La$_2$SnO$_5$ (Pnma) was studied in HSE06 hybrid DFT, where its theoretical least direct gap equals 4.44 eV and its theoretical band gap with spin-orbit coupling equals 4.43 eV.
Within HSEsol, chalcopyrite CdGeP2 (I-42d) is found to have a theoretical least direct gap of 1.77 eV, a theoretical band gap with spin-orbit coupling of 1.76 eV, a density of 4.69 g/cm³ and an energy above competing phases of -16 meV/atom. In the lab, CdGeP2 (I-42d) shows a band gap of 1.8 eV (chalcopyrite, 298 K), a band gap of 1.8 eV (0 K) and a density of 4.48 g/cm³ (chalcopyrite).
Lu$_2$Mn$_2$O$_7$ (Fd-3m) was studied in r2SCAN+U, where its theoretical least direct gap equals 1.81 eV.
CuZn2AlSe4 (I-4) was studied in HSE06 hybrid DFT, where its theoretical least direct gap equals 2.20 eV.
Within HSE06 hybrid DFT, trirutile cobalt tantalate is found to have a theoretical least direct gap of 3.91 eV. Experimentally, CoTa2O6 (P42/mnm) has a band gap of 3.22 eV (trirutile, powder, UV-Vis diffuse reflectance).
NdBO3 (P-1) was studied in HSE06 hybrid DFT (remark: 4f levels left out), where its theoretical least direct gap equals 6.97 eV and its theoretical band gap with spin-orbit coupling equals 6.78 eV.
CaSn$_4$Te$_5$ (R-3m) was studied in HSE06 hybrid DFT, where its theoretical least direct gap equals 0.57 eV.
In$_2$TeSe$_4$ (I4/m) was studied in HSE06 hybrid DFT, where its theoretical least direct gap equals 2.20 eV and its theoretical band gap with spin-orbit coupling equals 2.04 eV.
Within HSE06 hybrid DFT, CsCuSe$_2$ (P2$_1$/c) is found to have a theoretical least direct gap of 1.88 eV.
NaInS$_2$ (R-3m) was studied in HSE06 hybrid DFT, where its theoretical least direct gap equals 3.03 eV and its theoretical band gap with spin-orbit coupling equals 2.80 eV. Measurements on NaInS2 (R-3m) find a band gap of 2.3 eV.
YMoO3 (Pnma) was studied in r2SCAN+U+rVV10, where its theoretical least direct gap equals 3.10 eV.
Within HSE06 hybrid DFT, SnSiO$_4$ (I-4) is found to have a theoretical least direct gap of 5.43 eV.
SrSn2O3 (Pnma) was studied in HSE06 hybrid DFT, where its theoretical least direct gap equals 1.82 eV.
Cd$_5$SeS$_4$ (R3m) was studied in HSE06 hybrid DFT, where its theoretical least direct gap equals 1.69 eV.
La$_2$ZnO$_4$ (Pnma) was studied in HSE06 hybrid DFT, where its theoretical least direct gap equals 4.40 eV, its theoretical band gap with spin-orbit coupling equals 4.36 eV, its density equals 5.60 g/cm³ and its energy above competing phases equals 36 meV/atom.
magnesium orthostannate (Mg$_2$SnO$_4$) (Cmc2$_1$) was studied in r2SCAN0, where its theoretical least direct gap equals 5.90 eV, its density equals 5.27 g/cm³ and its energy above competing phases equals 97 meV/atom. Measurements on Mg2SnO4 (Fd-3m) find a density of 4.74 g/cm³.
Within HSE06 hybrid DFT, BaIn2I6 (R3) is found to have a theoretical least direct gap of 3.10 eV.
Ba$_3$GeO$_5$ (I4/mcm) was studied in HSE06 hybrid DFT, where its theoretical least direct gap equals 4.55 eV and its theoretical band gap with spin-orbit coupling equals 4.53 eV.
Within HSE06 hybrid DFT, gadolinium oxynitrate (GdO(NO$_3$)) (Aem2) is found to have a theoretical least direct gap of 5.14 eV, a density of 4.50 g/cm³ and an energy above competing phases of 4 meV/atom.
AgZnGaTe$_3$ (Cm) was studied in HSE06 hybrid DFT, where its theoretical least direct gap equals 0.91 eV, its density equals 5.72 g/cm³ and its energy above competing phases equals 17 meV/atom.
Within HSE06 hybrid DFT, Hg$_2$Cd$_2$ZnSe$_5$ (C2) is found to have a theoretical least direct gap of 0.93 eV.
orthorhombic lanthanum scandate was studied in r2SCANh, where its theoretical least direct gap equals 5.51 eV, its density equals 5.81 g/cm³ and its energy above competing phases equals -65 meV/atom. As measured, it has a band gap of 6.0 eV (onset of optical conductivity) and a density of 5.786 g/cm³ (perovskite, from unit-cell volume).
Within HSE06 hybrid DFT, Zn2WO4 (C2/c) is found to have a theoretical least direct gap of 1.91 eV.
Ca2VO3 (Immm) was studied in r2SCAN+U, where its theoretical least direct gap equals 2.88 eV.
Within HSE06 hybrid DFT, MgAl$_2$SiN$_4$ (I-42m) is found to have a theoretical least direct gap of 4.69 eV.
LiGe$_2$N$_3$ (Cmc2$_1$) was studied in HSE06 hybrid DFT, where its theoretical least direct gap equals 4.38 eV. As measured, LiGe2N3 (Cmc21) has a band gap of 4.16 eV.
CeVO$_4$F (C2/m) was studied in r2SCAN+U, where its theoretical least direct gap equals 1.69 eV and its theoretical band gap with spin-orbit coupling equals 1.55 eV.
LaPaS4 (R-3m) was studied in HSE06 hybrid DFT, where its theoretical least direct gap equals 2.78 eV.
Within r2SCAN meta-GGA, Sc$_2$SnTe$_4$ (C2/m) is found to have a theoretical least direct gap of 1.01 eV.
Ba3Al3N5 (P-1) was studied in HSE06 hybrid DFT, where its theoretical least direct gap equals 2.93 eV and its theoretical band gap with spin-orbit coupling equals 2.79 eV.
Within HSE06 hybrid DFT, vacancy-ordered double perovskite Cs2TcCl6 (Fm-3m) is found to have a theoretical least direct gap of 3.35 eV.
idealized high-cristobalite gallium phosphate was studied in GGA-PBEsol, where its theoretical least direct gap equals 4.42 eV and its theoretical band gap with spin-orbit coupling equals 4.42 eV. In the lab, GaPO4 (P3121) shows a band gap of 7.1 eV.